According to EAM (force field), orthorhombic Fe3PtCo2 in Cmmm has a lowest optical phonon at the zone centre (negative if imaginary) of 122.8 cm⁻¹.
According to DFT-PBEsol, orthorhombic AuZn4 in Immm (with the lattice vectors of AuAg4) (remark: without LO-TO splitting) has a highest zone-center phonon frequency of 119 cm⁻¹.
According to r²SCAN-L, tetragonal ZnTiPt6 in P4/mmm has a calculated band gap of 0.00 eV.
At the rVV10 level, monoclinic HfPt2S6 in C2/m shows a volume of 21.1 Å³ per atom.
According to rVV10, La4Se3SAt4 in Cm has a formation energy of -1.84 eV per atom.
At the rVV10 level, CaSn2Br6 in R-3m shows a volume of 33.6 Å³ per atom.
At the DFT (LDA) level, Ti2Pt2GeC in R3m shows a formation energy of -0.15 eV per atom.
At the DFT-PBEsol level, cubic V2MoCr in Fm-3m (uniaxial strain ∥ [110]: +1.5%, transverse dimensions constant) shows a density of states within about 0.2 eV of the Fermi level of 0.825 states/eV per atom and a mean Fermi velocity of 5.204 10⁵ m/s.
At the HISS level, Cu2Zn3 in R-3m shows a calculated band gap of 0.00 eV.
At the DFT-HSE06 level, tetragonal Ba2ScAuO4 in P4/mmm shows a calculated band gap of 3.07 eV.
At the DFT-r2SCAN level, tetragonal LuRuIrGa2 in I-4m2 shows a density of states within about 0.2 eV of the Fermi level of 0.283 states/eV per atom, a Drude plasma energy (mean over directions) of 2.411 eV, a Drude plasma energy (in the basal plane) of 2.607 eV, a Drude plasma energy (along c) of 1.958 eV, a resistivity times mean free path, ρλ (mean over directions) of 36.86 10⁻¹⁶ Ω m² and a resistivity times mean free path, ρλ (in the basal plane) of 31.53 10⁻¹⁶ Ω m².
According to DFT-HSE06, orthorhombic ScIrGa2 in Cmcm (under 3 GPa) has a calculated band gap of 0.00 eV.
At the DFT-PBEsol level, orthorhombic Sr2CdAsSb in Cmc21 (remark: without LO-TO splitting) shows a highest zone-center phonon frequency of 169 cm⁻¹.
According to DFT-PBEsol, trigonal Hf3C2N in P-3m1 ([0001], [1-100] shear strain component = +5.4%) has a calculated band gap of 0.00 eV.
According to MGGAC, triclinic Ga2AsPS6Se2 in P1 has a mean electron effective mass of 0.91 electron masses.
At the DFT-r2SCAN level, cubic Gd3GaC in Pm-3m shows a density of states within about 0.4 eV of the Fermi level of 0.502 states/eV per atom, a spin polarisation near the Fermi level of -19.30 %, a highest zone-centre vibration of the computed cell of 481.1 cm⁻¹ and a largest spin moment on one atom of 7.011 μB.
According to HSE06+D3(BJ), monoclinic BiSbTe3 in Cm (remark: doubtful: it includes the strain energy of another functional's geometry) has an energy of mixing from Bi2Te3 and Sb2Te3 in the R3m structure of -0.023 meV/atom.
At the DFT-r2SCAN level, orthorhombic YNiC2 in Amm2 shows a density of states within about 0.2 eV of the Fermi level of 0.280 states/eV per atom and a mean Fermi velocity of 3.902 10⁵ m/s.
At the PBE0 level, Rb2ZrClI3Br2 in Cm shows a volume of 40.9 Å³ per atom.
According to GAM, monoclinic SiSe2F5 in C2/m (remark: doubtful: it includes the strain energy of another functional's geometry) has a formation energy of -2.17 eV per atom.
At the DFT-r2SCAN level, rhombohedral In in R-3m shows a volume of 32.7 Å³ per atom. As measured, In (I4/mmm) has a volume of 26.14 Å³/atom (diffraction).
At the MACE-MPA-0 (machine-learned potential) level, tetragonal NbMnRu2 in P4/mmm (remark: without LO-TO splitting) shows a highest zone-center phonon frequency of 236 cm⁻¹.
According to DFT-PBEsol, rhombohedral Hf2SnN in R-3m has a formation energy of -1.09 eV per atom.
At the DFT-r2SCAN level, trigonal TaTiSn2C4 in P3m1 (remark: without LO-TO splitting) shows a highest zone-center phonon frequency of 665 cm⁻¹.
According to DFT-r2SCAN, MnSiO3 in R-3 has a net magnetic moment of 0.00 μB per atom.
According to DFT-r2SCAN, MgSbSe2Br in C2/m has a mean electron effective mass of 0.34 electron masses.
According to PET-OMat-S (machine-learned potential), monoclinic Co2NiAl3 in C2/m ((001) biaxial strain, ε∥ = -4.5%, ε⊥ = 0) has a lowest optical phonon at the zone centre (negative if imaginary) of 182.8 cm⁻¹.
According to MACE-MPA-0 (machine-learned potential), rhombohedral Cs3Li3P2 in R-3m (with the lattice vectors of Cs3Li3As2) (remark: without LO-TO splitting) has a highest zone-center phonon frequency of 458 cm⁻¹.
According to DFT-r2SCAN, monoclinic K4H2ClBr in P2/m (under 8 GPa) has a lowest optical phonon at the zone centre (negative if imaginary) of 37.28 cm⁻¹, a mean electronic relative permittivity of 2.741 and a long-wavelength refractive index (mean over directions) of 1.656.
At the optB86b-vdW level, tetragonal AlGe2Sb in I-42d (biaxial ε∥ = +1.6%, (001) plane) shows a volume of 27.6 Å³ per atom.
At the DFT-HSE06 level, cubic NaK3ZrSe4 in P-43m shows a calculated band gap of 2.57 eV.
At the HSE06+D3(BJ) level, rhombohedral Bi2Te3 in R-3m shows a calculated band gap of 0.84 eV. In the lab, it shows a band gap of 0.15 eV (300 K).